{"formula": "scandium cobalt aluminum germanide Sc2CoAl4Ge2", "sg": "I4/mmm", "case": "(100) surface, 6.0-Å-thick slab", "xc": "DFT (PBEsol)", "electronic density of states near the Fermi level (within about 0.2 eV) [states/eV per atom]": 0.569}
{"formula": "Ir3Se2Te4", "sg": "C2/m", "xc": "N12", "cell volume per atom [Å³/atom]": 22.0}
{"formula": "barium scandium iron oxide Ba3ScFe2O9", "sg": "P-3m1", "case": "V(Ba)[0] defect (site 1 of 2), supercell of 30 atoms", "xc": "r2SCAN+rVV10", "remark": "doubtful: the cell isn't fully relaxed", "electronic density of states near the Fermi level (within about 0.4 eV) [states/eV per atom]": 0.231, "spin polarization near E_F [%]": 6.23, "total spin magnetic moment of the cell [μ_B]": 13.35, "largest atomic spin magnetic moment [μ_B]": 2.676}
{"formula": "La4AgIn intermetallic", "sg": "P4/mmm", "case": "(110) surface, 11.1-Å-thick slab", "xc": "HSEsol", "remark": "doubtful: it includes the strain energy of another functional's geometry", "surface energy σ [J m⁻²]": 0.76}
{"formula": "elpasolite K2NaCuF6", "xc": "vdW-DF2", "remark": "not the ground state", "bulk elastic modulus [GPa]": 48}
{"formula": "Sr6RhPt intermetallic", "sg": "P-31c", "case": "Pt(i)[0] defect, 32-atom simulation cell, with respect to the elemental phases", "xc": "PET-OMAD-S (machine-learned potential)", "E_form [eV]": -1.08}
{"formula": "Co2Pd2Ni3 intermetallic", "sg": "R3m", "case": "(11-20) surface, 3.9-Å-thick slab", "xc": "MACE-MPA-0 (machine-learned potential)", "surface energy σ [J m⁻²]": 1.92}
{"formula": "As2OS2", "sg": "P1", "case": "sheet, 2 layers", "xc": "rVV10", "effective mass of electrons [m₀]": 1.49}
{"formula": "titanium platinum carbide Ti7PtC5", "sg": "Cm", "case": "near pair", "xc": "hybrid DFT (HSE06)", "electronic density of states near the Fermi level (within about 0.4 eV) [states/eV per atom]": 0.361}
{"formula": "mercury bromide HgBr2", "sg": "P-3m1", "case": "Cu(i)[0] defect, supercell of 27 atoms", "xc": "DFT-LDA", "remark": "doubtful: the moment doesn't fit the electron count, so bands are partly filled on this k-mesh", "total spin magnetic moment of the cell [μ_B]": 0.504, "largest atomic spin magnetic moment [μ_B]": 0.114}
{"formula": "AuCu intermetallic", "sg": "I4_1/amd", "case": "(001) surface, 12.0-Å-thick slab", "xc": "hybrid DFT (HSE06)", "remark": "doubtful: it includes the strain energy of another functional's geometry", "surface energy σ [J m⁻²]": 1.11}
{"formula": "Nb2VRu6Zn3 intermetallic", "sg": "Immm", "xc": "DFT (r2SCAN)", "calculated density [g/cm^3]": 10.21, "mean nearest-neighbour (NN) spacing [Å]": 2.598, "lattice parameter a [Å]": 4.307, "b-axis lattice constant [Å]": 6.088, "c [Å]": 12.90, "average distance d_avg from Nb to the 8 nearest atoms [Å]": 2.665}
{"formula": "ScPoBr", "sg": "Pmmn", "case": "Po(Sc)[0] defect, 24-atom simulation cell, with respect to the elemental phases", "xc": "rVV10", "E_form [eV]": 3.87}
{"formula": "HfRhNi4 intermetallic", "sg": "F-43m", "xc": "hybrid DFT (HSE06)", "electronic density of states near the Fermi level (within about 0.4 eV) [states/eV per atom]": 0.639}
{"formula": "WAg intermetallic", "sg": "Cmme", "case": "(110) surface, 10.3-Å-thick slab", "xc": "hybrid DFT (HSE06)", "theoretical electronic band gap [eV]": 0.00}
{"formula": "Ti9ZnIn2 intermetallic", "sg": "P4/mmm", "case": "V(Ti)[0] defect (site 3 of 4), 24-atom simulation cell, with respect to the elemental phases", "xc": "DFT (r2SCAN)", "E_form [eV]": 1.75}
{"formula": "Zr2AuAl2 intermetallic", "sg": "P4/mbm", "case": "(100) surface, 16.4-Å-thick slab", "xc": "hybrid DFT (HSE06)", "remark": "doubtful: it includes the strain energy of another functional's geometry", "surface energy σ [J m⁻²]": 1.98}
{"formula": "barium magnesium fluoride Ba2MgF6", "sg": "I4/mmm", "xc": "SevenNet-0 (machine-learned potential)", "lowest zone-center optical phonon frequency (negative if imaginary) [cm^-1]": 63.24}
{"formula": "sodium iridium sulfide NaIrS2", "sg": "P-3m1", "case": "(10-10) surface, 9.4-Å-thick slab", "xc": "hybrid DFT (HSE06)", "theoretical electronic band gap [eV]": 0.87}
{"formula": "La4Ag3Sn", "sg": "I4/mmm", "case": "(100) surface, 13.5 Å film", "xc": "hybrid DFT (HSE06)", "work function Φ [eV]": 3.11}
{"formula": "Mg3ZnIn intermetallic", "sg": "C2/m", "case": "(110) surface, 8.1-Å-thick slab", "xc": "SCAN+rVV10", "remark": "doubtful", "electronic density of states near the Fermi level (within about 0.2 eV) [states/eV per atom]": 0.323}
{"formula": "NiSnBi intermetallic", "case": "slab model of the (11-20) surface, ~8 Å thick, indexed on the ordered crystal's axes, outermost Sn replaced by In", "xc": "DFT (r2SCAN)", "work function Φ [eV]": 4.46}
{"formula": "Ti2Ru4Ni2Al3Si", "sg": "I4mm", "xc": "PET-OMat-S (machine-learned potential)", "formation energy per atom [eV atom⁻¹]": -0.67}
{"formula": "wurtzite CdTe", "xc": "hybrid DFT (HSE06)", "theoretical largest energy gap near the Fermi level [eV]": 1.617, "theoretical E_gap (HOMO-LUMO) [eV]": 1.617, "experiment": "CdTe (P63mc): band gap 1.47 eV (film, UV-Vis absorption)"}
{"formula": "Ag7Cu2 intermetallic", "sg": "P-3m1", "case": "Pb(Ag) defect (site 2 of 4), 1 out of 28", "xc": "hybrid DFT (HSE06)", "remark": "doubtful: it includes the strain energy of another functional's geometry", "substitution energy E_sub [eV]": 0.35}
{"formula": "GeBi4Te7", "sg": "P-3m1", "case": "Mg(Bi) defect (site 1 of 2), 1 out of 12", "xc": "hybrid DFT (HSE06)", "theoretical E_gap (HOMO-LUMO) [eV]": 0.000}
{"formula": "CsK2InCl6", "sg": "R3", "case": "neutral In interstitial, 40-atom cell", "xc": "hybrid DFT (HSE06)", "theoretical largest energy gap near the Fermi level [eV]": 1.855, "theoretical E_gap (HOMO-LUMO) [eV]": 1.113, "total spin magnetic moment of the cell [μ_B]": 1, "largest atomic spin magnetic moment [μ_B]": 0.379}
{"formula": "Sc3Ir2In3 intermetallic", "sg": "P-62m", "case": "(10-10) surface, 12.8-Å-thick slab", "xc": "DFT (r2SCAN)", "surface energy σ [J m⁻²]": 1.61}
{"formula": "WMo2Se3Te3", "sg": "Cm", "case": "nanosheet, 1-layer", "xc": "rev-vdW-DF2", "remark": "doubtful", "E_vac − E_VBM [eV]": 5.07}
{"formula": "FrScSe2", "sg": "P63/mmc", "case": "Rb substituting for Fr, 1 in 8", "xc": "DFT-LDA", "remark": "doubtful: it includes the strain energy of another functional's geometry", "substitution energy E_sub [eV]": -0.15}
{"formula": "Y4InS2", "sg": "P21/m", "case": "neutral Y vacancy (4-fold site), 28-atom cell", "xc": "DFT (r2SCAN)", "electronic density of states near the Fermi level (within about 0.4 eV) [states/eV per atom]": 0.570}
{"formula": "Ge2SiC", "sg": "Pm", "case": "In(Si) defect (next to 3 C), 1 out of 6", "xc": "PBEsol+D3(BJ)", "electronic density of states near the Fermi level (within about 0.4 eV) [states/eV per atom]": 0.097}